orthorhombic MgLa2 (space group Cmcm), -0.5% (001) biaxial strain
functional: r2SCAN
calculated bandgap: 0.00 eV

tetragonal Fe4Cu5 (space group I4/mmm)
functional: PBEsol+SOC
net spin moment: 1.12 μ_B/atom

rhombohedral AlBN2 (space group R3m)
functional: PBEsol on HSE06 bands+SOC
spherically averaged electron mobility μ_n (300 K): 259.1 cm² V⁻¹ s⁻¹
300 K electron mobility parallel to the basal plane: 215.5 cm² V⁻¹ s⁻¹
μ_n (∥ c, T = 300 K): 346.4 cm² V⁻¹ s⁻¹
μ_e along the stress axis at 300 K: 346.4 cm² V⁻¹ s⁻¹
average electron mobility perpendicular to the stress at 300 K: 215.5 cm² V⁻¹ s⁻¹
directionally averaged hole mobility at 300 K: 39.73 cm² V⁻¹ s⁻¹

K2RbSc3Te6 (space group Cm)
functional: AK13
average ε_∞: 6.122
isotropically averaged refractive index n(λ → ∞): 2.474

monoclinic Sc3In3Ga2N8 (space group P2/m), -1.2% (010) biaxial strain
functional: PET-OMat-S+D3(BJ) (machine-learned potential)
elastic strain energy: 3.978 meV atom⁻¹
direction-averaged in-plane stress σ_ip (positive for tension): -4.653 GPa

hexagonal LiSnN (space group P6_3mc), same cell size and shape as LiGeN
functional: r2SCAN
average nearest-neighbor distance: 2.054 Å
avg. NN distance at the Sn site (3 neighbors): 2.112 Å

diamond (carbon), under uniaxial strain of -1.5% in the [110] direction
functional: PET-OMat-S (machine-learned potential)
elastic strain energy: 4.675 meV atom⁻¹
stress along the uniaxial loading direction (positive for tension): -17.44 GPa

tetragonal HfAgGa2 (space group P4/mmm)
functional: r2SCAN
ρ_ph(300 K) in the ab plane: 16.57 μΩ cm
ρ_ph(300 K) along c: 10.95 μΩ cm
total EPC strength λ: 0.324
300 K electron mean free path: 11.24 nm

cubic ZrCu2Ga (space group Fm-3m)
functional: rMS-RPBEl
atomic volume: 14.9 Å^3/atom

tetragonal ordered MgSe0.2Te0.8 (space group I-4m2), -1% (001) biaxial strain
functional: SCAN
elastic strain energy: 0.822 meV atom⁻¹
direction-averaged in-plane stress σ_ip (positive for tension): -0.407 GPa

tetragonal Ir2MnGa (space group P4/mmm), same cell size and shape as Ir2ZnGa
functional: r2SCAN
lowest optical phonon frequency at Γ (imaginary shown as negative): 110.6 1/cm

K2Na2HfTe4 (space group C222)
functional: HISS
calculated bandgap: 3.02 eV

orthorhombic Nb3Al5 (space group Cmmm)
functional: PBEsol
formation energy from the elements: -0.31 eV atom⁻¹

Ba10CaLa (space group I4/mmm)
functional: HSE06
mean density of states in a window of roughly ±0.4 eV centred on E_F: 1.222 states/eV per atom
isotropic shear modulus μ (Hill approximation): 4.80 GPa
VRH-averaged elastic modulus E: 12.13 GPa
maximum zone-centre phonon frequency ω_max of the modelled cell: 107.0 1/cm
VRH Poisson's ratio: 0.262
longitudinal sound speed in the polycrystalline material: 2.071 km/s

tetragonal BeAg2GeS4 (space group I-4), +2.25% shear, axes [110] and [001]
functional: PET-MAD-S 1.6 (machine-learned potential)
elastic strain energy: 0.802 meV atom⁻¹
shearing stress: 0.579 GPa

monoclinic Mg3VO4 (space group P2/c), -2.4% (100) biaxial strain
functional: HSE06
calculated minimum direct band gap: 3.640 eV
maximum local spin moment: 2.305 μB
direction-averaged in-plane stress σ_ip (positive for tension): -9.858 GPa

rhombohedral CdHg2Zn2S5 (space group R3m)
functional: B1WC
calculated minimum direct band gap: 1.201 eV

rhombohedral ordered InSe0.75S0.25 (space group R3m), under uniaxial strain of +1% in the [11-20] direction
functional: r2SCAN+D3(BJ)
atomic volume: 28.9 Å^3/atom

Al3PAs2 (space group I-4m2), +1.6% biaxial strain in the (110) plane
functional: r2SCAN
remark: without LO-TO splitting
ω_max(Γ): 430 1/cm

orthorhombic Sc2ZrPt3 (space group Immm)
functional: r2SCAN
atomic volume: 18.8 Å^3/atom

tetragonal MoSbBi (space group I4/mmm), pressure: 2 GPa
functional: r2SCAN+D3(BJ)
atomic volume: 24.2 Å^3/atom

tetragonal Sc2PdCu (space group P4/mmm)
functional: r2SCAN
atomic volume: 17.4 Å^3/atom

SrCa2N2 (space group P-3m1)
functional: PBEsol+SOC
electron band mass: 0.25 m₀

tetragonal BeHg4Te5 (space group I-4)
functional: HSE06
formation energy from the elements: -0.31 eV atom⁻¹

L10 CoPt (space group P4/mmm), +2.4% uniaxial strain along [110], other dimensions held
functional: LAK
mean density of states in a window of roughly ±0.2 eV centred on E_F: 0.803 states/eV per atom
average v_F: 4.400 10⁵ m/s
spin polarization ratio near the Fermi energy: -65.80 %
maximum local spin moment: 2.310 μB
elastic strain energy: 3.589 meV atom⁻¹
stress along the uniaxial loading direction (positive for tension): 3.850 GPa
lab value: CoPt (P4/mmm): ordered moment 1.7 μB (for Co, on a powder)

tetragonal Rh3Ga2Al (space group P4/mmm)
functional: HSE06
elastic modulus C33: 331.4 GPa
elastic modulus C44: 93.53 GPa
VRH Poisson's ratio: 0.313
longitudinal sound speed in the polycrystalline material: 5.857 km/s
polycrystalline transverse sound velocity: 3.054 km/s
θ_D from the mean sound velocity: 428.9 K

orthorhombic Ti5Ir (space group Cmmm)
functional: r2SCAN-L
mean density of states in a window of roughly ±0.2 eV centred on E_F: 1.351 states/eV per atom

tetragonal MgPt6Al (space group P4/mmm)
functional: HSE03+SOC
atomic volume: 14.8 Å^3/atom

Si4GeSn3 (space group P-43m)
functional: r2SCAN
remark: without LO-TO splitting
ω_max(Γ): 366 1/cm

orthorhombic zinc germanium nitride (space group Pna2_1), +2.25% (001) biaxial strain
functional: SOGGA11
atomic volume: 11.7 Å^3/atom
lab value: unstrained ZnGeN2 (Pna21): volume 11.40 Å³/atom (diffraction)

monoclinic Cs3KAu2AsP (space group Pm), (001)-plane biaxial strain: +2%, cell clamped out of plane
functional: PBEsol
lowest optical phonon frequency at Γ (imaginary shown as negative): 31.42 1/cm

monoclinic AgGaSTe (space group Cc)
functional: PBEsol
lowest optical phonon frequency at Γ (imaginary shown as negative): 31.92 1/cm